Computed values

Task: estimate the DFT-r2SCAN result for LiSrSb in Pnma.
Answer: volume 27.6 Å³/atom
As measured, LiSrSb (Pnma) has a volume of 27.29 Å³/atom (diffraction).

Q: What does DFT-r2SCAN give for ZnSe in Fm-3m?
A: The volume is 18.8 Å³/atom.
In experiments on ZnSe (F-43m), the volume is 22.55 Å³/atom (diffraction).

Q: What does r2SCAN+rVV10 give for wurtzite LiBr in P63mc, No. 186?
A: The volume is 24.5 Å³/atom.
In the lab, LiBr (Fm-3m) shows a volume of 20.81 Å³/atom (diffraction).

Task: estimate the DFT-HSE06 result for cubic Na6MgBr8 in Fm-3m, No. 225.
Answer: volume 28.2 Å³/atom

Q: What does r2SCAN+U+rVV10 give for orthorhombic RbCuO2 in Cmcm, No. 63?
A: The volume is 18.9 Å³/atom.
Experimentally, it has a volume of 19.50 Å³/atom (diffraction).

Q: What does DFT-r2SCAN give for cubic Ce3Ga in Pm-3m, No. 221?
A: The volume is 26.0 Å³/atom.

Q: What does DFT-HSE06 give for tetragonal Y2O2Te in I4/mmm, No. 139?
A: The volume is 19.1 Å³/atom.

Task: estimate the r2SCAN+U result for monoclinic Li4Cr5Ti3O16 in Cm, No. 8.
Answer: volume 9.9 Å³/atom

Q: What does DFT-r2SCAN give for tetragonal Fe5Al6 in I4/mmm, No. 139?
A: The volume is 12.3 Å³/atom.

Q: What does r2SCAN+U give for Cu3(PO4)2 in P-1?
A: The volume is 10.8 Å³/atom.
When Cu3(PO4)2 (P-1) is measured, the volume is 10.82 Å³/atom (diffraction).

Q: What does DFT-r2SCAN give for monoclinic Hf8C3N2 in C2/m, No. 12?
A: The volume is 14.8 Å³/atom.

Task: estimate the DFT-r2SCAN result for orthorhombic Si2Se in Cmcm, No. 63.
Answer: volume 22.3 Å³/atom